DFT results

Within r²SCAN, zinc-blende manganese monotelluride is found to have a largest local moment of 4.36 μ_B, a magnetization of 0.00 T and an E(lowest non-FM order) − E(FM) of -100 meV per magnetic atom. Experimentally, MnTe (NiAs type, P63/mmc) has an ordered moment of 5 μB (for Mn).
lead titanium oxide (PbTi₃O₇) (P2₁/m, #11) was studied in MPB, on r2SCAN with the gap of HSE06, where its minimum wavelength for anomalous GVD in a waveguide equals 651 nm.
Within r²SCAN, ZnAlPS (Pmm2, #25) is found to have a theoretical E_gap of 1.8 eV.
Within r²SCAN, trirutile V₂WO₆ is found to have a largest local moment of 1.42 μ_B, a magnetization of 0.00 T and an E(lowest non-FM order) − E(FM) of -25 meV per magnetic atom. In the lab, V2WO6 (P42/mnm) shows an ordered moment of 0.9 μB (for V, neutron powder diffraction).
zinc-blende ZnSe (F4̄3m, #216) was studied in an independent-particle absorption spectrum (r2SCAN+rVV10, shifted to G0W0's gap), where its theoretical blueshift of the optical absorption onset from the electronic band gap equals 0.02 eV.
Within HSE06+D3, bismuth tin telluride (Bi₂Sn₂Te₅) (P3̄m1, #164) is found to have a magnetic moment of 0.0 μB per atom.
Within r²SCAN, a (0001)-oriented surface of intermetallic MnCo₅Ga₄ (R3̄m, #166) is found to have a surface energy γ of 1.6 J m⁻².
antiperovskite La₃AlC was studied in r2SCAN+rVV10, where its K0 equals 59 GPa.
intermetallic BaCu₃Ga₂ (Cmcm, #63) was studied in r²SCAN, where its E_f equals -0.2 eV per atom.
Within G0W0 with spin-orbit coupling, Li₂SnGeS₄ (I4̄2m, #121) is found to have a theoretical E_gap of 2.6 eV.
Within r²SCAN, Zr₅C₃As₂ (R3̄m, #166) is found to have an E_f of -1.1 eV per atom.
Within r²SCAN, zirconium tantalum carbide (Zr₂TaC) (R3̄m, #166) is found to have a K0 of 153 GPa.
Within full matrix elements in PBEsol, on HSE06's bands, spinel CdRh₂O₄ is found to have an electron mobility μe (full matrix elements) of 110 cm²/(V s).
The (010) surface of CaLaMgTaO6 (P21) was studied in r²SCAN, where its surface energy γ equals 1.5 J m⁻².
Within r2SCAN+rVV10, calcium bismuth nitride (Ca₃BiN) (P6₃/mmc, #194) is found to have a magnetic moment of 0.0 μB per atom.
Within r2SCAN+rVV10, a (112̄0)-oriented surface of rubidium copper selenide (Rb₃CuSe₂) (R3̄c, #167) is found to have a surface energy γ of 0.3 J m⁻².
Within Boltzmann equation in r2SCAN, with Ti's mass set to 148.6, ordered Hf₀.₅Ti₀.₅O₂ (P2₁2₁2, #18) (temperature: 300, mass of: Ti, mass: 148.6) is found to have a directionally averaged κL at 300 K from the r2SCAN phonon BTE with one element's mass altered of 4.81 W m-1 K-1, a largest eigenvalue of κ_lat (r2SCAN, phonon BTE, T = 300 K, one element's mass altered) of 5.56 W m-1 K-1, a κ_lat along the lowest-conductivity axis (T = 300 K, BTE, r²SCAN, mass of one atomic species changed) of 3.64 W m-1 K-1, a lattice thermal conductivity anisotropy κ_max/κ_min at 300 K with one element's mass changed (BTE, r2SCAN) of 1.53, a direction-averaged κL at 300 K without isotope scattering (r2SCAN phonon BTE, modified atomic mass for one element) of 4.83 W m-1 K-1 and a mean relative phonon linewidth at 300 K (BTE, r2SCAN, one element's mass changed) of 2.90 %.
N-diniobium pentoxide (C2/m, #12) was studied in r2SCANh, of the electrons alone, at long wavelengths, where its birefringence Δn equals 0.108 and its RI equals 2.143. Experimentally, Nb2O5 (B, C2/c) has a refractive index of 2.64 (at 632.8 nm).
Nd2Pd3Pb5 (Cmc21) was studied in r²SCAN (remark: 4f moments left out), where its magnetic moment equals 0.0 μB per atom.
Within r²SCAN, intermetallic Zr₄NiZn (P4/mmm, #123) is found to have an E_f of -0.2 eV per atom.
Within r²SCAN, strontium ruthenium oxide (Sr₃RuO₆) (P2₁/c, #14) is found to have a mean atomic volume of 15 Å^3/atom.
yttrium hafnium oxide (Y₂HfO₅) (Cmcm, #63) was studied in r²SCAN, where its shear modulus equals 51 GPa and its tensile modulus equals 139 GPa.
A (112)-oriented surface of intermetallic SrHg₂In₂ (I4/mmm, #139) was studied in r²SCAN, where its E_vac − EF equals 3.6 eV.
KLaTiNbO₆ (F4̄3m, #216) was studied in r²SCAN, where its E_f equals -3.2 eV per atom.
Within r2SCAN+rVV10, a (011)-oriented surface of cesium beryllium oxide (Cs₂BeO₂) (P2₁/c, #14) is found to have a surface energy γ of 0.3 J m⁻².
Within r²SCAN, titanium vanadium gallium carbide (TiV₂GaC₂) (P6₃/mmc, #194) is found to have a shear modulus of 138 GPa and a tensile modulus of 337 GPa.
scandium hafnium nitride (ScHf₅N₅) (C2/m, #12) was studied in r²SCAN, where its relative width of the superconducting gap distribution on the Fermi surface (r2SCAN functional) equals 44 %, its ξ_clean (r²SCAN) equals 213 nm, its r2SCAN London penetration depth λL in the clean limit equals 59 nm, its r2SCAN product λ⟨ω²⟩ of EPC constant and mean square phonon frequency equals 670 meV² and its ω_log equals 22.2 meV.
The (11-26) surface of NaHgF3 (R3c) was studied in r2SCAN+rVV10, where its surface energy γ equals 0.6 J m⁻².
sodium iron oxide (Na₄FeO₃) (Cc, #9) was studied in r2SCAN+U, where its E_f equals -1.5 eV per atom. As measured, it has a formation enthalpy of -1206 kJ/mol (298 K, acid solution calorimetry).
Within HSEsol, rubidium mercury tin telluride (Rb₂HgSnTe₄) (I4̄2m, #121) (remark: without LO-TO splitting) is found to have an ω_max(Γ) of 197 1/cm.
zirconium molybdenum phosphide (ZrMoP) (P4/nmm, #129) was studied in r²SCAN, where its E_f equals -0.7 eV per atom.
Within strained cells' stresses (r2SCAN+rVV10), MoTeSe (P3̄m1, #164) is found to have a P-wave modulus M as provided to AMSET of 71 GPa.